Calculated properties

Within r2SCAN+D3(BJ), Va$_{S}^{0}$ (site 2 of 5) in HfSn$_3$S$_5$Se$_3$ (#6) (simulation box of 36 atoms) is found to have a computed max. energy gap near E$_F$ of 0.729 eV and a computed E$_{LUMO}$ − E$_{HOMO}$ of 0.000 eV.

Ru$_{Sc}$ in thortveitite (Sc$_2$Si$_2$O$_7$) (#12) (substituted fraction x = 1/8) was studied in HSE06 hybrid DFT, where its computed max. energy gap near E$_F$ equals 2.530 eV, its computed E$_{LUMO}$ − E$_{HOMO}$ equals 2.530 eV, its net spin magnetization integrated over the cell equals 1 μB and its largest local spin magnetic moment μ$_{spin}$ equals 0.747 μB.

Within HSE06 hybrid DFT, Sc2Te3 (P-1) is found to have a computed max. energy gap near E$_F$ of 0.921 eV and a computed E$_{LUMO}$ − E$_{HOMO}$ of 0.921 eV.

The N_O defect in double perovskite Ba2MgO6U (substitution level 1/18) was studied in HSE06 hybrid DFT, where its computed max. energy gap near E$_F$ equals 1.942 eV, its computed E$_{LUMO}$ − E$_{HOMO}$ equals 1.334 eV, its net spin magnetization integrated over the cell equals 1 μB and its largest local spin magnetic moment μ$_{spin}$ equals 0.418 μB.

When ZnGeP2 (I-42d) is measured, the band gap is 2.0 eV (single crystal, absorption edge and electroreflectance). Within MVS, chalcopyrite ZnGeP$_2$ (#122) is found to have a computed max. energy gap near E$_F$ of 1.652 eV and a computed E$_{LUMO}$ − E$_{HOMO}$ of 1.652 eV.

As$_{Se}$ (next to 1 Ag) in CaLaAgSe$_3$ (#11) (substituted fraction x = 1/12) was studied in r2SCAN meta-GGA, where its computed max. energy gap near E$_F$ equals 1.167 eV and its computed E$_{LUMO}$ − E$_{HOMO}$ equals 0.000 eV.

V$_4$HfTiO$_{10}$ (#38) was studied in PBE0-1/3, where its computed max. energy gap near E$_F$ equals 4.211 eV, its computed E$_{LUMO}$ − E$_{HOMO}$ equals 4.211 eV and its largest local spin magnetic moment μ$_{spin}$ equals 1.656 μB.

A sheet of MnTa2F12 was studied in HSEsol, where its computed max. energy gap near E$_F$ equals 5.423 eV, its computed E$_{LUMO}$ − E$_{HOMO}$ equals 5.423 eV and its largest local spin magnetic moment μ$_{spin}$ equals 4.656 μB.

A nanosheet of Sn$_3$S$_4$Se$_2$ was studied in DFT-LDA, where its computed max. energy gap near E$_F$ equals 1.132 eV and its computed E$_{LUMO}$ − E$_{HOMO}$ equals 1.132 eV.

In the lab, CdGeP2 (I-42d) shows a band gap of 1.8 eV (chalcopyrite, 298 K). Within HSE06 hybrid DFT, chalcopyrite CdGeP$_2$ is found to have a computed max. energy gap near E$_F$ of 1.720 eV and a computed E$_{LUMO}$ − E$_{HOMO}$ of 1.720 eV.

Within DD-r2SCANH, a neutral Cs vacancy in Cs2InCl5 (I4mm) (32-atom cell) is found to have a computed max. energy gap near E$_F$ of 5.521 eV, a net spin magnetization integrated over the cell of 1 μB and a largest local spin magnetic moment μ$_{spin}$ of 0.116 μB.

Within HSE06 hybrid DFT, Ge$_{As}$ (site 4 of 6) in Ga$_3$Al$_5$As$_6$Sb$_2$ (#160) (with 5.56% germanium) is found to have a computed max. energy gap near E$_F$ of 0.868 eV and a computed E$_{LUMO}$ − E$_{HOMO}$ of 0.000 eV.

As measured, undoped Ag2CO3 (monoclinic, P21/m) has a band gap of 2.36 eV (powder, UV-vis diffuse reflectance). Within HSE06 hybrid DFT, Au substituting for Ag in Ag2CO3 (P21/m) (1 in 12) is found to have a computed max. energy gap near E$_F$ of 2.078 eV and a computed E$_{LUMO}$ − E$_{HOMO}$ of 2.078 eV.

Within HSE06 hybrid DFT, N$_{O}$ (next to 1 Al and 1 Mo) in Sr$_3$Al$_2$MoO$_9$ (#164) (with 3.7% nitrogen) is found to have a computed max. energy gap near E$_F$ of 2.429 eV, a computed E$_{LUMO}$ − E$_{HOMO}$ of 0.000 eV, a net spin magnetization integrated over the cell of 1 μB and a largest local spin magnetic moment μ$_{spin}$ of 0.125 μB.

Within DD-RSH-CAM, α-Ga$_4$GeO$_8$ is found to have a computed max. energy gap near E$_F$ of 6.065 eV and a computed E$_{LUMO}$ − E$_{HOMO}$ of 6.065 eV.

Va$_{Ir}^{0}$ in Rb$_4$IrO$_4$ (#12) (simulation box of 36 atoms) was studied in HSE06 hybrid DFT (remark: doubtful), where its computed max. energy gap near E$_F$ equals 0.658 eV.

Within r2SCAN+D4, Mg$_{Cd}$ (site 2 of 2) in Cd$_2$HgSe$_3$ (#146) (substituted fraction x = 1/8) is found to have a computed max. energy gap near E$_F$ of 0.621 eV and a computed E$_{LUMO}$ − E$_{HOMO}$ of 0.621 eV.

Within AM05, Li$_{Cu}$ in Sr$_2$CuSi$_2$O$_7$ (#113) (substituted fraction x = 1/4) is found to have a computed max. energy gap near E$_F$ of 3.296 eV and a computed E$_{LUMO}$ − E$_{HOMO}$ of 0.000 eV.

When undoped V2O5 (Pmmn) is measured, the band gap is 2.2 eV. Within r2SCAN meta-GGA, Ni$_{V}$ in shcherbinaite (V$_2$O$_5$) (substituted fraction x = 1/8) is found to have a computed max. energy gap near E$_F$ of 0.763 eV and a computed E$_{LUMO}$ − E$_{HOMO}$ of 0.763 eV.

Within r2SCAN meta-GGA, Al$_{Sn}$ in Cd$_2$SnSe$_4$ (#82) (substituted fraction x = 1/5) is found to have a computed max. energy gap near E$_F$ of 1.317 eV and a computed E$_{LUMO}$ − E$_{HOMO}$ of 0.000 eV.

Within DD-RSH-CAM, Se$_{Te}$ (site 4 of 4) in NbMo$_2$ReTe$_8$ (#25) (substituted fraction x = 1/32) is found to have a computed max. energy gap near E$_F$ of 0.972 eV and a computed E$_{LUMO}$ − E$_{HOMO}$ of 0.972 eV.

Va$_{Ca}^{0}$ in Ca$_6$ZrSe$_8$ (#225) (simulation box of 30 atoms) was studied in HSE06 hybrid DFT, where its computed max. energy gap near E$_F$ equals 2.361 eV and its computed E$_{LUMO}$ − E$_{HOMO}$ equals 0.000 eV.

Within HSE12, Va$_{O}^{0}$ (site 2 of 8) in Cd$_3$Ga$_2$HfO$_8$ (#8) (simulation box of 28 atoms) (remark: doubtful) is found to have a computed max. energy gap near E$_F$ of 1.278 eV.

Within HSE06 hybrid DFT, Al substituting for Si in Ag2SiSeTe2 (Cm) (1 in 6) is found to have a computed max. energy gap near E$_F$ of 1.046 eV and a computed E$_{LUMO}$ − E$_{HOMO}$ of 0.000 eV.

When undoped HfO2 (phase not stated) is measured, the band gap is 5.5 eV. Ce substituting for Hf in HfO2 (P42/nmc) (1 in 8) was studied in DSH, where its computed max. energy gap near E$_F$ equals 6.015 eV and its computed E$_{LUMO}$ − E$_{HOMO}$ equals 6.015 eV.

Within HISS, Tl substituting for In in BiInO3 (Pnma) (12.5% Tl) is found to have a computed max. energy gap near E$_F$ of 3.889 eV and a computed E$_{LUMO}$ − E$_{HOMO}$ of 3.889 eV.

Within WC, Zn$_{Bi}$ in mullite-type Bi$_2$Al$_4$O$_9$ (substituted fraction x = 1/4) is found to have a computed max. energy gap near E$_F$ of 3.069 eV and a computed E$_{LUMO}$ − E$_{HOMO}$ of 0.000 eV.

Se$_{Cl}$ (4-fold site) in KMgCl$_3$ (#127) (substituted fraction x = 1/24) was studied in r2SCAN meta-GGA, where its computed max. energy gap near E$_F$ equals 3.312 eV and its computed E$_{LUMO}$ − E$_{HOMO}$ equals 0.868 eV.

In experiments on undoped ZrS3 (P21/m), the band gap is 2.0 eV (roughly, at an unstated temperature). C substituting for S (site 1 of 3) in ZrS3 (P21/m) (1 in 24) was studied in HSE06 hybrid DFT, where its computed max. energy gap near E$_F$ equals 1.663 eV and its computed E$_{LUMO}$ − E$_{HOMO}$ equals 1.663 eV.

In the lab, undoped Rb2AgPS4 (P-1) shows a band gap of 2.6 eV (298 K, diffuse reflectance). A neutral S vacancy (site 2 of 4) in Rb2AgPS4 (P-1) (32-atom cell) was studied in vdW-DF3-opt2, where its computed max. energy gap near E$_F$ equals 2.150 eV and its computed E$_{LUMO}$ − E$_{HOMO}$ equals 2.150 eV.

Within HSE06+D3(BJ), Ge$_{Al}$ (site 1 of 3) in InGa$_4$Al$_3$Se$_8$ (#156) (substituted fraction x = 1/12) (remark: doubtful) is found to have a computed max. energy gap near E$_F$ of 0.252 eV, a net spin magnetization integrated over the cell of 0.500 μB and a largest local spin magnetic moment μ$_{spin}$ of 0.105 μB.

Experiment gives NaCuZrS3 (Cmcm) a band gap of 1.4 eV (powder, diffuse reflectance). Within DFT (PBEsol), NaCuZrS3 (Cmcm) is found to have a computed max. energy gap near E$_F$ of 0.471 eV and a computed E$_{LUMO}$ − E$_{HOMO}$ of 0.471 eV.